Calculated properties

Compound  Space group  System  Method  Remark  Result  experimental value
HfTa2C3  #139  using the Ta2NbC3 cell parameters  DFT (PBEsol)  -  ρ(300 K) 15.1 μΩ·cm  -
CaO  -  -  DFT (PBEsol)  -  average electron effective mass 0.55 m_0  CaO (phase not stated): electron mass = 0.5 m_e (700 K, Hall mobility)
ZnPbS2  #115  -  DFT (PBE)  doubtful  harmonic mean of the directional hole effective masses 0.629 m_0  -
hexagonal La2O3  P-3m1  at 8 GPa  GW (G0W0@PBE)  -  calculated electronic band gap 5.50 eV  La2O3 (P-3m1) at ambient pressure: band gap = 5.4 eV (single crystal, optical absorption edge)
body-centered cubic Li  -  -1.6% (001) biaxial strain  rev-vdW-DF2  -  calculated electronic band gap 0.00 eV  unstrained Li (bcc, Im-3m): band gap = 0 eV (a metal, no gap)
D022 Al3Ta  -  -  DFT (PBEsol)  -  D(E) averaged from about 0.2 eV below to about 0.2 eV above EF 0.158 states/eV per atom; average Fermi velocity 3.496 10⁵ m/s; Voigt–Reuss–Hill shear modulus 109.5 GPa; Young's modulus E in the Hill approximation 260.4 GPa; single-crystal elastic constant C11 260.1 GPa; single-crystal elastic constant C12 102.6 GPa  -
Heusler AlCu2Sc  -  -  DFT (LDA)  -  average volume per atom 13.9 Å³ per atom  -
KRbTe  #216  -  DFT (LDA)  -  Voigt–Reuss–Hill shear modulus 6.21 GPa; Young's modulus E in the Hill approximation 16.42 GPa; maximum zone-centre vibrational frequency of the computational cell 102.5 1/cm; ΔH_mix relative to K2Te (Fm-3m) and Rb2Te (Fm-3m) 7.948 meV per atom; Hill-averaged Poisson ratio 0.321; longitudinal acoustic velocity (polycrystalline average) 2.761 km/s  -
Mg3STe2  #119  -  PET-MAD-S 1.6+D3(BJ) (machine-learned potential)  -  min. optical phonon freq. at Γ (imag. as negative) 53.18 1/cm; directionally averaged lattice thermal conductivity κL at room temperature 10.74 W/(m K); lattice thermal conductivity perpendicular to the c axis at room temperature 12.24 W/(m K); average κL at room temperature (isotopically pure) 11.31 W/(m K)  -
Al6Ag  #148  -  LDA+SOC  -  D(E) averaged from about 0.2 eV below to about 0.2 eV above EF 0.359 states/eV per atom  -
PbTa2O6  P-31m  -  DFT (PBEsol)  -  static refractive index n(0) averaged over directions 2.281; optical anisotropy Δn (ne − no) -0.157  -
K3IO  #221  -  PBE+D3(BJ)  -  average volume per atom 29.4 Å³ per atom  volume = 29.49 Å³/atom (diffraction)